CrCoBr4 in Cmmm (at 6 GPa) was studied in SevenNet-l3i5 (machine-learned potential), where its volume per atom equals 22 Å³ per atom.
Fe₆CoPt in P4/mmm was studied in PET-OMat-S (machine-learned potential), where its second-order elastic constant C44 equals 108.6 GPa, its Poisson's ratio ν_H in the Hill approximation equals 0.310, its polycrystalline P-wave velocity equals 5.133 km/s, its polycrystalline transverse sound velocity equals 2.691 km/s and its Debye temperature Θ_D from the average sound velocity equals 387.8 K.
Within DFT-r2SCAN, ordered Hg₀.₂₅Zn₀.₇₅Te in P3m1 (+3% biaxial strain in (112̄0), no Poisson relaxation) is found to have a mean biaxial stress (tension positive) of 2.909 GPa.
Within optB88-vdW, YTaO4 in P-4m2 (at 3 GPa) is found to have a volume per atom of 11 Å³ per atom. As measured, YTaO4 (P2/c) at ambient pressure has a volume of 12.25 Å³/atom (diffraction).
Within DFT-PBE, Ga₂AlAs₃ in Imm2 (under uniaxial strain of +0.8% in the [010] direction) is found to have a calculated lowest direct bandgap of 0.629 eV.
Within DFT-PBE, SrSnO₃ in Imma is found to have a calculated E_gap of 1.6 eV. Experiment gives SrSnO3 (Pnma) a band gap of 4.1 eV.
Within TPSS, γ-Ge3N4 in Fd-3m is found to have a volume per atom of 10 Å³ per atom.
Within DFT (LDA), hcp Ir in P6₃/mmc (at 15 gigapascals) (remark: without LO-TO splitting) is found to have a maximum zone-center phonon frequency (no LO-TO splitting) of 231 cm-1.
Within HSE06@PBE, CuPt-type In₀.₅Ga₀.₅P is found to have a calculated E_gap of 1.5 eV. Experimentally, it has a band gap of 1.8 eV (CuPt-ordered, 298 K, approximate, spontaneously ordered sample).
Within DFT-r2SCAN, Na₂ZnBr₄ in Pnma ((001) biaxial strain, ε = -0.75%) is found to have a volume per atom of 29 Å³ per atom. In experiments on unstrained Na2ZnBr4 (Pnma), the volume is 29.81 Å³/atom (diffraction).
Mg₂Pd₃O₈ in P6₃mc was studied in DFT-PBEsol (remark: doubtful), where its harmonic average of the effective mass of holes over crystal directions equals 3.839 mₑ.
SrF₂ in P4₂/mnm was studied in DFT-PBE, where its volume per atom equals 20 Å³ per atom. In the lab, SrF2 (Fm-3m) shows a volume of 15.54 Å³/atom (diffraction).
ordered CsCl₀.₅Br₀.₅ in P4/mmm was studied in r²SCAN+D3(BJ), where its volume per atom equals 37 Å³ per atom.
Within DFT-PBE, KCuNbN2 in P-4m2 is found to have a mean density of states in a window of roughly ±0.2 eV centred on E_F of 0.556 states/eV per atom.
A 2D form of TaS₂ (biaxial strain ε_∥ = -2.4%) was studied in DFT-PBE, where its lowest optical phonon frequency at Γ (imaginary shown as negative) equals 228.6 cm-1.
Within DFT-PBEsol, Ta₂NS in Amm2 (under uniaxial strain of -2.4% in the [010] direction) is found to have a lattice constant a of 5.952 Å, a b-axis lattice constant of 8.940 Å, a lattice parameter c of 6.144 Å, a density of 12.43 g/cc, a ⟨d_NN⟩ of 2.160 Å and a shortest center-to-vertex distance in the N coordination polyhedron of 1.982 Å.
A 2D form of Sn₂PtSSe₅ (biaxial strain ε_∥ = +1.5%) was studied in DFT-PBEsol (remark: doubtful), where its ionization potential (IP) equals 5.8 eV.
Within SevenNet-l3i5 (machine-learned potential), YInAl₂N₄ in P2/m (remark: without LO-TO splitting) is found to have a maximum zone-center phonon frequency (no LO-TO splitting) of 672 cm-1.
willemite-II Si3N4 in I-43d (-1.5% biaxial strain in the (110) plane) was studied in DFT-PBEsol, where its lowest optical phonon frequency at Γ (imaginary shown as negative) equals 268.5 cm-1, its average high-frequency dielectric constant equals 4.706 and its long-wavelength index of refraction (isotropic average) equals 2.169. In experiments on unstrained Si3N4 (amorphous), the refractive index is 2 (transparent range). In experiments on unstrained Si3N4 (phase not stated), the electronic permittivity is 4.
Within DFT-PBEsol, In₂O in Pn3̄m is found to have a mean density of states in a window of roughly ±0.2 eV centred on E_F of 0.523 states/eV per atom.
Within DFT-PBEsol, TiCoNi₂Ge₄ in Pm is found to have a density of 7.738 g/cc, a ⟨d_NN⟩ of 2.393 Å, a lattice parameter c of 5.518 Å, a cell angle beta (conventional cell) of 90.90 degrees and a first-shell ⟨d⟩ at the Ge site of 2.662 Å.
Zr3CN in R-3 (+1.6% uniaxial strain along [0001], other dimensions held) was studied in DFT-PBEsol, where its calculated E_gap equals 0.0 eV.
LiNbO3 in Cc (at 12 GPa) was studied in DFT-PBE, where its calculated lowest direct bandgap equals 3.714 eV. When LiNbO3 (R3c) at ambient pressure is measured, the smallest direct gap is 3.9 eV (single crystal, 298 K, direct transition).
Within PET-OMat-S (machine-learned potential), SrCd₂S₃ in Cmmm is found to have a volume per atom of 27 Å³ per atom.